Simulation summary

- TiGeO4 (#119), +1.2% biaxial strain parallel to (001): GGA-PBEsol calculated minimum direct band gap 2.612 eV
- Cd3HgSTe3 (#156): PET-OMat-S+D3(BJ) (machine-learned potential) minimum optical phonon frequency ω_min at the Γ point (imaginary modes negative) 17.52 cm⁻¹
- ZrS3 (#11): ωB97X calculated band gap E_g 6.68 eV [experiment: optical gap 2.17 eV (monoclinic, single crystal, optical transmission)]
- CSi7 (I-42m): M11 calculated band gap E_g 5.35 eV
- GeSi5 (#119), -0.8% uniaxial strain parallel to [001]: rev-vdW-DF2 E_strained − E_unstrained 0.488 meV/atom, σ_uniaxial (tensile > 0) -0.916 GPa
- SnSi3 (P3m1): GGA-PBEsol volume per atom 23.3 Å3/atom
- NbVCo2Sb2 (#115): optB86b-vdW+SOC electronic DOS in a window of about ±0.2 eV centered on the Fermi energy 0.930 states/eV per atom, maximum spin magnetic moment on a single atom 1.739 Bohr magnetons, magnitude of the largest atomic orbital magnetic moment 0.034 Bohr magnetons
- Bi2Sb4O8Se (#2): GGA-PBEsol static relative permittivity 34.6
- Mg3GaN3 (#123): TPSS electronic DOS in a window of about ±0.2 eV centered on the Fermi energy 0.316 states/eV per atom
- NbAu2 (#139): LDA volume per atom 16.7 Å3/atom [experiment: NbAu2 (P6/mmm): volume 16.69 Å³/atom (diffraction)]
- CaScS2 (R-3m): GGA-PBEsol minimum optical phonon frequency ω_min at the Γ point (imaginary modes negative) 189.3 cm⁻¹, phonon resistivity ρ_ph perpendicular to c at room temperature 19.89 μΩ cm, 300 K lattice-scattering resistivity along c 26.01 μΩ cm, electron-phonon coupling parameter 0.305, mean free path of electrons at room temperature 7.332 nm
- Al5N3PAs (Imm2): PET-OMAD-S (machine-learned potential) minimum optical phonon frequency ω_min at the Γ point (imaginary modes negative) 76.45 cm⁻¹
- NiSn (P63/mmc): BEEF-vdW electronic DOS in a window of about ±0.2 eV centered on the Fermi energy 0.565 states/eV per atom, average Fermi velocity 6.725 10⁵ m/s
- AuIn5 (#123): GGA-PBEsol a 3.257 Å, lattice constant c 13.42 Å, mass density 8.995 g/cm^3, average nearest-neighbour interatomic distance 3.107 Å
- CdSiN2 (I-42d), at 15 GPa: GGA-PBEsol volume per atom 11.0 Å3/atom
- Hg6S3Se2Te (#115): Stillinger-Weber (force field) G_Hill 19.18 GPa, VRH-averaged elastic modulus E 51.67 GPa, elastic tensor component C11 80.68 GPa, elastic tensor component C12 38.87 GPa, elastic tensor component C13 47.78 GPa, elastic tensor component C33 77.16 GPa
- 3R-LaCuO2, +3% uniaxial strain parallel to [11-20]: r²SCAN volume per atom 18.3 Å3/atom [experiment: unstrained LaCuO2 (R-3m): volume 18.10 Å³/atom (diffraction)]
- Bi2InO4F (C2/m): HSE calculated minimum direct band gap 3.471 eV
- BaMnWO6 (#149): HSE minimum optical phonon frequency ω_min at the Γ point (imaginary modes negative) 73.51 cm⁻¹
- NbGaCl6 (#148): GGA-PBEsol calculated minimum direct band gap 0.978 eV
- AuAl (#194): r²SCAN electronic DOS in a window of about ±0.2 eV centered on the Fermi energy 0.307 states/eV per atom, average Fermi velocity 11.78 10⁵ m/s, direction-averaged ω_p 8.110 eV, bare in-plane plasma frequency ω_p,ab 8.408 eV, unscreened plasma frequency along c 7.478 eV, orientationally averaged ρλ figure of merit 9.469 10⁻¹⁶ Ω m²
- Ti2InAl (I-4m2): HISS+SOC calculated band gap E_g 0.00 eV
- α-PtO2 (P-3m1): LDA volume per atom 11.1 Å3/atom
- Hf3ZrN4 (#123): HSE B_0 283 GPa